- GaS in No. 166, -0.5% [0001] uniaxial strain: r²SCAN+D3(BJ) volume 21 Å³/atom [expt.: unstrained GaS (P63/mmc): volume = 21.57 Å³/atom (diffraction)]
- Au3Zn2Al in Cmmm: PBEsol formation energy -0.3 eV/atom
- KNaTa$_2$O$_6$ in No. 225, -4.5% equibiaxial strain in (001), other strain components zero: PBEsol energy relative to the unstrained cell 101.9 meV/atom, mean in-plane stress, positive in tension -32.35 GPa
- ScPd$_5$Si in No. 123: HSE06 density of states within about 0.2 eV of the Fermi level 0.141 states/eV per atom
- SrHfPt$_2$ in No. 65: OFR2 density of states within about 0.4 eV of the Fermi level 0.538 states/eV per atom
- Na$_2$YBiTe$_3$Se in No. 6, -1% equibiaxial strain in (010): r2SCAN lattice constant a 7.572 Å, lattice constant b 4.389 Å, lattice constant c 7.758 Å, density 5.482 g/cm³, mean distance to the nearest neighbour 3.019 Å, shortest distance from Bi to its first shell of neighbours 3.028 Å
- Sr$_2$Cr$_3$As$_2$O$_2$ in No. 119, under 4 GPa: LDA+U calculated band gap 0.0 eV
- Pd$_8$Al in No. 139: r2SCAN (remark: without LO-TO splitting) highest zone-center phonon 224 cm-1